Relaxed structures from a DFT study of Ag on Si's site in ZrSiO4 (I41/amd)

They can include metastable forms and reference structures, such as a clean host or a free molecule. Learned potentials proposed many of the starting structures, and made any amorphous part.

A periodic cell (1 Ag, 64 O, 15 Si and 16 Zr atoms, charge -1), relaxed in r2SCAN with forces of up to 0.30 eV/Å left:
96
Lattice="6.6226 -6.6226 5.988 6.6226 6.6226 5.988 -6.6226 -6.6226 5.988" pbc="T T T"
O 0.403 0.391 0.84
O -1.182 -1.566 2.626
O 1.242 -1.636 2.71
Si -0.005 -1.633 3.747
O 1.278 1.21 3.668
Zr 3.3 1.615 3.792
O 3.334 -2.901 4.198
O 3.39 -0.469 4.151
O -0.015 -2.888 4.787
O -0.149 -0.481 4.881
Zr 0 -4.968 5.239
Si 3.308 -1.66 5.241
O 4.488 -5.114 5.6
O -4.494 -4.83 5.607
O -2.081 -4.953 5.694
O 2.081 -4.984 5.692
O 4.552 1.643 5.682
O 2.115 1.693 5.767
O 2.065 -1.634 6.281
O 4.5 -1.58 6.329
Si -3.334 -4.969 6.734
Si 3.335 -4.972 6.734
Zr -0.03 -1.667 6.722
Zr 6.582 -1.67 6.689
Zr 6.659 5.003 6.699
O 6.184 -3.69 6.813
Si 3.356 1.669 6.78
O 0.004 -6.184 7.15
O 0 -3.753 7.149
O 6.618 0.437 7.173
O 6.63 2.882 7.174
O -3.326 -6.212 7.775
O 3.33 -3.726 7.772
O 3.339 0.449 7.849
O 3.386 2.901 7.833
O 3.4 -6.151 7.854
O -3.413 -3.792 7.858
Zr -3.304 -8.292 8.231
Zr 3.342 -8.25 8.235
Si 0.006 -4.968 8.229
Ag 6.712 -4.879 8.234
Zr 3.3 -1.649 8.233
Si 6.622 1.66 8.239
O -1.205 -8.25 8.618
O 1.246 -8.202 8.635
O 7.8 -1.755 8.611
O -1.25 -1.736 8.635
O 1.204 -1.686 8.62
O 5.379 -1.669 8.693
O -1.219 -4.973 9.294
O 1.228 -4.961 9.295
O 5.405 1.658 9.318
O 7.837 1.653 9.319
O 5.361 -4.568 9.639
Si 0.014 -8.234 9.688
Si -0.017 -1.702 9.688
Si 6.622 -1.679 9.734
Zr 9.922 1.626 9.745
Zr 3.319 1.682 9.748
Zr 3.35 -4.932 9.771
O 3.348 -9.459 10.127
O 3.241 -2.848 10.139
O 9.889 -0.482 10.125
O 3.326 -7.034 10.179
O 9.919 -2.905 10.177
O 3.287 -0.414 10.187
O 0.036 -9.476 10.699
O -0.044 -0.459 10.697
O -0.013 -7.039 10.787
O 0.01 -2.892 10.789
O 6.638 -0.427 10.775
O 6.76 -2.84 10.86
Zr -0.005 -11.594 11.158
Si 3.298 -8.27 11.228
Zr 0.006 -4.961 11.227
Si 3.312 -1.656 11.229
Si 9.944 -1.67 11.228
Zr 6.616 -4.974 11.299
O 2.075 -4.957 11.667
O 4.51 -5.01 11.76
O 2.062 -8.294 12.278
O 4.486 -8.326 12.332
O 2.118 -1.728 12.316
O 4.555 -1.68 12.269
O 8.754 -1.62 12.329
O 11.178 -1.642 12.278
Zr 6.649 -1.648 12.707
Si 3.266 -4.985 12.768
O 6.616 -6.207 13.182
O 6.631 -3.731 13.18
O 3.232 -6.218 13.821
O 3.28 -3.765 13.837
Zr 3.281 -8.309 14.221
Si 6.622 -4.968 14.222
O 5.383 -4.975 15.263
O 7.858 -4.962 15.266

A periodic cell (1 Ag, 64 O, 15 Si and 16 Zr atoms, charge +1), relaxed in r2SCAN with forces of up to 0.24 eV/Å left:
96
Lattice="6.6226 -6.6226 5.988 6.6226 6.6226 5.988 -6.6226 -6.6226 5.988" pbc="T T T"
O 1.196 -1.59 2.648
O -1.222 -1.602 2.671
Si -0.004 -1.637 3.748
Zr 3.352 1.655 3.741
O 3.299 -2.857 4.151
O 3.301 -0.423 4.179
O -0.003 -2.884 4.79
O 0.049 -0.467 4.873
Zr -0.003 -4.971 5.232
Si 3.311 -1.654 5.238
O -4.508 -5.024 5.599
O 4.534 -4.922 5.638
O -2.09 -4.97 5.682
O 2.092 -4.954 5.685
O 2.089 1.655 5.723
O 4.536 1.661 5.659
O 2.107 -1.689 6.329
O 4.543 -1.656 6.299
Si -3.337 -4.971 6.724
Si 3.334 -4.97 6.731
Zr 0 -1.677 6.73
Zr 6.626 -1.577 6.69
Zr 6.618 4.918 6.732
O 6.915 -3.693 6.81
Si 3.336 1.657 6.753
O 6.533 -6.172 6.852
O -0.001 -6.184 7.137
O -0.004 -3.752 7.141
O 6.612 0.454 7.169
O 6.612 2.875 7.178
O -3.382 -6.17 7.824
O 3.334 -6.186 7.808
O -3.372 -3.753 7.801
O 3.409 -3.777 7.842
O 3.349 0.426 7.809
O 3.344 2.875 7.82
Zr -3.326 -8.274 8.226
Zr 3.304 -8.279 8.229
Si -0.012 -4.969 8.207
Ag 6.485 -4.837 8.231
Zr 3.312 -1.662 8.229
Si 6.619 1.661 8.253
O -1.236 -8.206 8.626
O 1.212 -8.231 8.628
O 5.426 -1.76 8.618
O -1.227 -1.695 8.639
O 1.223 -1.7 8.649
O 7.835 -1.687 8.651
O -1.226 -4.963 9.282
O 1.196 -4.963 9.29
O 7.835 1.65 9.322
O 5.399 1.653 9.317
O 5.342 -5.271 9.65
O 7.821 -4.891 9.607
Si -0.013 -8.223 9.687
Si -0.008 -1.687 9.706
Si 6.62 -1.685 9.729
Zr 3.327 1.648 9.73
Zr 9.915 1.662 9.746
Zr 3.226 -4.976 9.772
O 3.338 -0.459 10.13
O 3.306 -9.498 10.153
O 3.277 -7.057 10.158
O 3.305 -2.892 10.159
O 9.941 -2.882 10.151
O 9.936 -0.438 10.159
O -0.041 -9.465 10.71
O -0.005 -0.441 10.737
O -0.004 -7.021 10.783
O -0.012 -2.886 10.8
O 6.571 -2.888 10.819
O 6.603 -0.443 10.774
Zr 0.014 -11.572 11.076
Si 3.306 -8.28 11.224
Zr -0.019 -4.953 11.224
Si 3.303 -1.662 11.222
Si 9.932 -1.661 11.224
Zr 6.598 -4.988 11.371
O 2.047 -4.97 11.664
O 4.492 -4.932 11.737
O 2.083 -8.25 12.289
O 4.524 -8.281 12.294
O 2.069 -1.65 12.279
O 8.709 -1.665 12.29
O 11.154 -1.669 12.296
O 4.507 -1.65 12.307
Zr 6.607 -1.644 12.696
Si 3.25 -4.96 12.76
O 6.614 -6.204 13.185
O 6.611 -3.727 13.181
O 3.259 -6.187 13.817
O 3.233 -3.738 13.821
Zr 3.306 -8.275 14.218
Si 6.612 -4.963 14.218
O 5.376 -4.961 15.255
O 7.854 -4.965 15.25

A periodic cell (1 Ag, 168 O, 41 Si and 42 Zr atoms, charge -3), relaxed in r2SCAN:
252
Lattice="-13.2452 0 5.988 -6.6226 -13.2452 0 3.3113 3.3113 14.9701" pbc="T T T"
O -4.493 -8.136 0.292
Si -3.309 -4.959 0.749
O -6.146 -10.183 0.8
O -6.584 -12.854 0.957
O -9.973 -12.824 1.813
O -3.293 -6.173 1.826
O -3.317 -3.738 1.819
Ag -7.263 -10.967 2.248
Si -6.619 -4.961 2.235
Zr -3.297 -1.632 2.255
O -7.853 -8.214 2.659
O -5.389 -8.24 2.674
O -5.409 -1.67 2.658
O -1.237 -1.64 2.705
O -12.058 -11.607 3.343
O -7.84 -4.967 3.31
O -5.403 -4.96 3.314
O -8.034 -12.092 3.697
Si -6.624 -8.273 3.722
Zr -9.934 -4.969 3.739
Zr -3.307 -4.971 3.732
Si -6.618 -1.659 3.741
Zr -9.91 -11.612 3.851
O -9.923 -9.479 4.175
O -9.94 -7.046 4.179
O -3.306 -7.045 4.179
O -9.925 -2.887 4.157
O -3.31 -2.904 4.184
O -3.458 -0.479 4.197
O -13.241 -9.492 4.814
O -6.666 -9.477 4.816
O -6.621 -7.052 4.806
O -13.242 -7.049 4.815
O -6.618 -2.881 4.809
O -6.625 -0.445 4.821
O 0.102 -0.532 4.899
Zr -13.252 -11.589 5.241
Zr -6.621 -11.647 5.178
Si -9.935 -8.268 5.249
Zr -6.623 -4.976 5.231
Si -9.925 -1.662 5.226
Zr -13.245 -4.941 5.261
Si -3.342 -1.685 5.254
O -17.689 -11.683 5.58
O -15.307 -11.58 5.683
O -11.19 -11.582 5.72
O -11.147 -4.965 5.661
O -8.713 -4.963 5.663
O -4.537 -4.969 5.667
O -2.09 -4.974 5.668
O -8.739 -11.47 5.83
O -15.314 -8.278 6.293
O -11.157 -8.274 6.319
O -8.729 -8.26 6.335
O -4.527 -8.277 6.32
O -11.135 -1.668 6.294
O -8.705 -1.66 6.297
O -4.545 -1.702 6.347
O -2.109 -1.647 6.313
Si -16.556 -11.596 6.738
Zr -13.247 -8.28 6.74
Zr -6.629 -8.304 6.72
Si -9.933 -4.956 6.736
Si -3.313 -4.969 6.73
Zr -6.636 -1.653 6.742
Zr -13.244 -1.505 6.696
Si -9.985 -11.554 6.808
O -13.248 -3.759 7.149
O -13.243 -10.366 7.175
O -6.616 -10.345 7.187
O -13.243 -6.199 7.169
O -6.639 -6.194 7.151
O -6.64 -3.752 7.153
O -6.627 0.432 7.174
O -0.021 0.418 7.185
O -16.579 -10.351 7.774
O -9.941 -6.175 7.81
O -3.311 -6.187 7.803
O -9.927 -3.741 7.81
O -3.309 -3.749 7.804
O -9.928 0.429 7.804
O -10.029 -10.346 7.89
O -3.361 0.447 7.852
Si -13.267 -11.589 8.248
Si -6.636 -11.584 8.221
Zr -16.581 -8.29 8.222
Zr -3.317 -8.281 8.245
Si -13.246 -4.96 8.223
Si -6.638 -4.975 8.218
Zr -9.96 -1.631 8.23
Zr -3.318 -1.642 8.238
Zr -9.94 -8.264 8.251
O -14.473 -8.276 8.657
O -12.03 -8.264 8.671
O -7.852 -8.272 8.667
O -5.404 -8.27 8.662
O -12.018 -1.669 8.659
O -7.852 -1.663 8.655
O -5.412 -1.659 8.67
O -1.228 -1.657 8.658
O -14.469 -11.586 9.322
O -12.037 -11.596 9.319
O -14.462 -4.978 9.304
O -12.027 -4.978 9.304
O -7.851 -4.971 9.3
O -5.413 -4.97 9.276
O -1.233 1.667 9.305
O 1.213 1.653 9.295
O -18.61 -11.628 9.518
Si -13.258 -8.274 9.731
Si -6.626 -8.275 9.729
Zr -9.945 -4.954 9.727
Zr -3.316 -4.956 9.701
Si -13.236 -1.661 9.727
Si -6.638 -1.655 9.73
Si -0.007 -1.651 9.724
Zr -16.713 -11.59 9.769
Zr -9.954 -11.576 9.758
O -3.308 -2.855 10.135
O -16.557 -9.481 10.157
O -9.931 -9.482 10.186
O -9.935 -7.045 10.164
O -3.321 -7.047 10.155
O -9.936 -2.889 10.168
O -9.924 -0.456 10.17
O -3.312 -0.425 10.165
O -13.242 -9.488 10.809
O -6.632 -9.497 10.797
O -13.255 -7.058 10.807
O -6.627 -7.05 10.793
O -13.254 -2.913 10.781
O -6.643 -2.876 10.798
O -6.628 -0.443 10.808
O -0.01 -0.432 10.795
Zr -13.282 -11.588 11.207
Si -16.557 -8.273 11.228
Si -9.928 -8.259 11.244
Si -3.318 -8.269 11.238
Zr -13.25 -4.966 11.219
Zr -6.633 -4.965 11.211
Si -9.93 -1.666 11.237
Si -3.31 -1.649 11.225
Zr -0.002 1.664 11.212
O -4.548 -4.869 11.57
O -2.098 -4.91 11.602
O 2.087 1.608 11.609
O -15.314 -11.586 11.696
O -11.159 -4.972 11.658
O -8.722 -4.961 11.652
O -4.541 1.662 11.658
O -2.097 1.66 11.66
O -17.773 -11.601 11.782
O -15.338 -8.275 12.306
O -11.153 -8.259 12.309
O -8.709 -8.258 12.312
O -4.557 -8.285 12.272
O -11.13 -1.69 12.332
O -8.705 -1.664 12.307
O -4.533 -1.65 12.29
O -2.087 -1.648 12.292
Zr -13.248 -8.28 12.726
Zr -6.598 -8.272 12.739
Si -9.938 -4.968 12.726
Si -3.339 -4.913 12.651
Zr -13.24 -1.656 12.719
Zr -6.62 -1.651 12.722
Zr 0.006 -1.645 12.716
Si -3.321 1.661 12.727
Si -9.899 1.653 12.768
O -6.625 -10.37 13.14
O -13.238 -6.191 13.15
O -6.64 -6.17 13.126
O -13.242 -3.752 13.145
O -6.621 -3.741 13.145
O 0 0.442 13.139
O -13.234 -10.362 13.154
O -6.613 0.432 13.153
O -3.418 -6.159 13.629
O -3.316 -3.705 13.738
O -16.513 -10.368 13.838
O -9.94 -10.361 13.793
O -9.937 -6.187 13.799
O -9.932 -3.754 13.803
O -9.884 0.428 13.837
O -3.318 0.44 13.794
Zr -9.926 -8.276 14.23
Si -13.24 -4.969 14.215
Si -6.631 -4.965 14.213
Zr -9.931 -1.662 14.231
Zr -3.305 -1.648 14.228
Si -6.612 1.657 14.216
Si -0.004 1.659 14.217
Zr -3.257 -8.284 14.281
O -14.466 -8.268 14.646
O -12.025 -8.273 14.647
O -5.427 -8.234 14.643
O -7.838 -1.665 14.648
O -5.402 -1.653 14.641
O -1.212 -1.64 14.637
O -7.852 -8.279 14.654
O -12.025 -1.657 14.652
O -14.463 -4.967 15.278
O -12.023 -4.965 15.291
O -7.855 -4.96 15.282
O -5.42 -4.977 15.285
O -7.826 1.656 15.291
O -5.393 1.657 15.29
O -1.235 1.654 15.276
O 1.203 1.654 15.29
Zr -3.29 -4.994 15.611
Si -13.246 -8.272 15.717
Si -6.629 -8.276 15.739
Zr -9.93 -4.973 15.724
Si -6.618 -1.661 15.716
Zr -9.931 1.651 15.718
Zr -3.303 1.661 15.722
O -9.945 -9.494 16.145
O -9.934 -2.885 16.147
O -3.293 -2.838 16.113
O -9.932 -0.454 16.142
O -3.317 -0.414 16.148
O -16.555 -9.493 16.151
O -9.936 -7.06 16.15
O -13.246 -9.499 16.777
O -13.244 -7.047 16.779
O -6.691 -7.047 16.801
O -13.248 -2.872 16.778
O -6.626 -2.877 16.788
O -6.612 -0.439 16.783
Si -9.939 -8.28 17.228
Zr -13.248 -4.963 17.206
Zr -6.615 -4.975 17.218
Si -9.932 -1.665 17.221
Zr -6.616 1.654 17.204
O -11.15 -4.969 17.639
O -8.715 -4.954 17.64
O -8.709 1.602 17.597
O -4.527 1.657 17.639
O -15.322 -8.261 18.261
O -11.174 -8.274 18.281
O -11.158 -1.663 18.28
O -8.707 -1.665 18.283
Zr -13.25 -8.284 18.715
Si -9.931 -4.958 18.716
Si -9.934 1.615 18.668
O -13.257 -6.167 19.13
O -13.206 -3.733 19.101
O -6.597 2.852 19.103
O -9.938 0.408 19.742
O -9.928 2.868 19.652
Si -13.221 -4.937 20.192
O -12.03 -1.659 20.628

A periodic cell (168 O, 42 Si and 42 Zr atoms), relaxed in r2SCAN:
252
Lattice="-13.2452 0 5.988 -6.6226 -13.2452 0 3.3113 3.3113 14.9701" pbc="T T T"
O -4.531 -8.278 0.324
Si -3.311 -4.967 0.748
O -6.623 -12.809 1.173
O -6.622 -10.369 1.173
O -9.934 -12.809 1.821
O -3.311 -6.187 1.821
O -3.311 -3.747 1.821
Si -6.623 -11.589 2.245
Si -6.622 -4.967 2.245
Zr -3.311 -1.655 2.245
O -7.842 -8.278 2.67
O -5.403 -8.278 2.67
O -5.403 -1.656 2.67
O -1.219 -1.655 2.67
O -12.026 -11.589 3.318
O -7.842 -11.589 3.318
O -7.842 -4.967 3.318
O -5.403 -4.967 3.318
Zr -9.934 -11.589 3.742
Si -6.623 -8.278 3.742
Zr -9.934 -4.967 3.743
Zr -3.311 -4.967 3.742
Si -6.622 -1.656 3.742
O -9.933 -9.498 4.167
O -9.934 -7.058 4.167
O -3.311 -7.059 4.167
O -9.933 -2.876 4.167
O -3.311 -2.875 4.167
O -3.311 -0.435 4.167
O -13.246 -9.498 4.815
O -6.623 -9.498 4.815
O -13.246 -7.059 4.815
O -6.623 -7.059 4.815
O -6.623 -2.876 4.815
O -6.623 -0.436 4.815
O 0 -0.436 4.815
Zr -13.245 -11.589 5.24
Zr -6.622 -11.59 5.24
Si -9.934 -8.278 5.24
Zr -13.245 -4.967 5.24
Zr -6.622 -4.967 5.24
Si -9.934 -1.656 5.24
Si -3.311 -1.655 5.239
O -17.776 -11.589 5.664
O -15.337 -11.59 5.664
O -11.154 -11.589 5.664
O -8.714 -11.589 5.664
O -11.153 -4.967 5.664
O -8.714 -4.967 5.664
O -4.531 -4.967 5.664
O -2.092 -4.967 5.664
O -15.337 -8.278 6.312
O -11.154 -8.278 6.312
O -8.714 -8.278 6.312
O -4.531 -8.279 6.312
O -11.153 -1.656 6.312
O -8.714 -1.656 6.312
O -4.531 -1.656 6.311
O -2.092 -1.655 6.311
Si -16.556 -11.589 6.737
Si -9.934 -11.589 6.736
Zr -13.246 -8.278 6.737
Zr -6.623 -8.278 6.736
Si -9.934 -4.967 6.737
Si -3.311 -4.967 6.736
Zr -13.245 -1.656 6.736
Zr -6.623 -1.656 6.736
O -13.245 -10.369 7.161
O -6.623 -10.37 7.161
O -13.246 -6.187 7.161
O -6.623 -6.187 7.161
O -13.245 -3.748 7.161
O -6.623 -3.748 7.161
O -6.623 0.436 7.161
O 0 0.436 7.161
O -16.556 -10.37 7.809
O -9.934 -10.37 7.809
O -9.934 -6.187 7.809
O -3.311 -6.187 7.809
O -9.934 -3.748 7.809
O -3.311 -3.748 7.809
O -9.934 0.436 7.809
O -3.312 0.436 7.808
Si -13.245 -11.589 8.233
Zr -16.556 -8.278 8.234
Zr -9.934 -8.279 8.234
Zr -3.311 -8.279 8.234
Si -13.245 -4.967 8.234
Si -6.623 -4.967 8.233
Zr -9.934 -1.655 8.234
Zr -3.311 -1.655 8.233
Si 0 1.656 8.233
O -14.465 -8.278 8.659
O -12.026 -8.278 8.658
O -7.842 -8.278 8.658
O -5.403 -8.278 8.658
O -12.026 -1.655 8.658
O -7.842 -1.655 8.658
O -5.403 -1.655 8.658
O -1.22 -1.655 8.658
O -18.648 -11.589 9.306
O -14.465 -11.589 9.306
O -12.026 -11.589 9.306
O -14.465 -4.967 9.306
O -12.026 -4.967 9.307
O -7.842 -4.967 9.306
O -5.403 -4.967 9.306
O -1.22 1.655 9.306
O 1.219 1.656 9.306
Zr -16.556 -11.589 9.73
Si -13.245 -8.278 9.731
Si -6.623 -8.279 9.731
Zr -9.934 -4.967 9.731
Zr -3.312 -4.967 9.73
Si -13.245 -1.655 9.73
Si -6.622 -1.655 9.73
Si 0 -1.655 9.73
Zr -3.312 1.656 9.73
O -16.557 -9.498 10.155
O -9.934 -9.498 10.155
O -9.934 -7.059 10.155
O -3.311 -7.059 10.155
O -9.934 -2.875 10.155
O -3.312 -2.875 10.155
O -9.934 -0.435 10.155
O -3.312 -0.436 10.155
O -13.245 -9.498 10.804
O -6.623 -9.498 10.803
O -13.245 -7.059 10.804
O -6.623 -7.059 10.803
O -13.245 -2.875 10.803
O -6.623 -2.875 10.803
O -6.622 -0.436 10.803
O 0 -0.436 10.803
Si -16.556 -8.278 11.228
Si -9.934 -8.279 11.228
Si -3.311 -8.279 11.228
Zr -13.245 -4.966 11.228
Zr -6.622 -4.967 11.227
Si -9.934 -1.655 11.227
Si -3.312 -1.656 11.227
Zr -6.622 1.656 11.228
Zr 0 1.655 11.228
O -17.776 -11.59 11.652
O -15.337 -11.589 11.652
O -11.153 -4.967 11.652
O -8.714 -4.966 11.652
O -4.531 -4.967 11.651
O -2.092 -4.967 11.652
O -4.531 1.655 11.652
O -2.092 1.655 11.652
O 2.092 1.656 11.652
O -15.337 -8.278 12.3
O -11.153 -8.279 12.301
O -8.714 -8.279 12.3
O -4.531 -8.279 12.3
O -11.153 -1.656 12.3
O -8.714 -1.656 12.3
O -4.531 -1.656 12.3
O -2.092 -1.656 12.3
Zr -13.245 -8.278 12.725
Zr -6.623 -8.279 12.725
Si -9.934 -4.967 12.725
Si -3.312 -4.967 12.724
Zr -13.245 -1.655 12.724
Zr -6.623 -1.655 12.724
Zr 0 -1.656 12.724
Si -9.934 1.655 12.725
Si -3.311 1.655 12.725
O -13.245 -10.37 13.15
O -6.623 -10.37 13.149
O -13.245 -6.186 13.149
O -6.623 -6.186 13.149
O -13.245 -3.747 13.149
O -6.622 -3.747 13.149
O -6.623 0.436 13.149
O 0 0.436 13.149
O -16.557 -10.37 13.797
O -9.934 -10.37 13.797
O -9.934 -6.186 13.797
O -3.311 -6.186 13.797
O -9.934 -3.747 13.797
O -3.311 -3.747 13.797
O -9.933 0.436 13.797
O -3.311 0.435 13.797
Zr -9.934 -8.278 14.222
Zr -3.311 -8.278 14.222
Si -13.245 -4.967 14.222
Si -6.623 -4.966 14.221
Zr -9.934 -1.655 14.222
Zr -3.311 -1.656 14.222
Si -6.622 1.655 14.222
Si 0 1.656 14.222
O -14.465 -8.278 14.647
O -12.025 -8.278 14.647
O -7.842 -8.278 14.646
O -5.403 -8.278 14.646
O -12.026 -1.655 14.646
O -7.842 -1.656 14.646
O -5.403 -1.656 14.646
O -1.219 -1.656 14.646
O -14.465 -4.967 15.294
O -12.026 -4.967 15.294
O -7.842 -4.967 15.294
O -5.403 -4.967 15.294
O -7.842 1.655 15.294
O -5.403 1.655 15.295
O -1.22 1.656 15.294
O 1.22 1.655 15.294
Si -13.245 -8.279 15.719
Si -6.623 -8.278 15.719
Zr -9.934 -4.967 15.719
Zr -3.312 -4.967 15.718
Si -6.622 -1.656 15.719
Zr -9.934 1.656 15.719
Zr -3.311 1.655 15.718
O -16.556 -9.498 16.143
O -9.934 -9.498 16.143
O -9.934 -7.058 16.143
O -9.934 -2.875 16.143
O -3.311 -2.875 16.143
O -9.934 -0.436 16.144
O -3.311 -0.436 16.143
O -13.245 -9.499 16.791
O -13.245 -7.059 16.791
O -6.623 -7.058 16.791
O -13.246 -2.875 16.791
O -6.622 -2.875 16.791
O -6.623 -0.436 16.791
Si -9.934 -8.278 17.216
Zr -13.245 -4.967 17.216
Zr -6.623 -4.967 17.215
Si -9.934 -1.656 17.216
Zr -6.622 1.655 17.216
O -11.154 -4.967 17.64
O -8.715 -4.967 17.64
O -8.714 1.655 17.64
O -4.53 1.655 17.64
O -15.337 -8.279 18.289
O -11.154 -8.278 18.288
O -11.153 -1.656 18.288
O -8.714 -1.656 18.288
Zr -13.246 -8.279 18.713
Si -9.934 -4.967 18.713
Si -9.934 1.655 18.713
O -13.246 -6.187 19.137
O -13.246 -3.747 19.137
O -6.622 2.875 19.137
O -9.934 0.436 19.785
O -9.934 2.875 19.785
Si -13.245 -4.967 20.21
O -12.025 -1.656 20.634
